V5S8 (C2/m), +1.5% biaxial strain in the (100) plane by r2SCAN meta-GGA → volume 18 A^3/atom
CdI2-type tin diselenide, under biaxial strain of +0.75% in the (10-10) plane by rev-vdW-DF2 → volume 27 A^3/atom; vs experimental value: unstrained SnSe2 (P-3m1): volume = 25.74 Å³/atom (diffraction)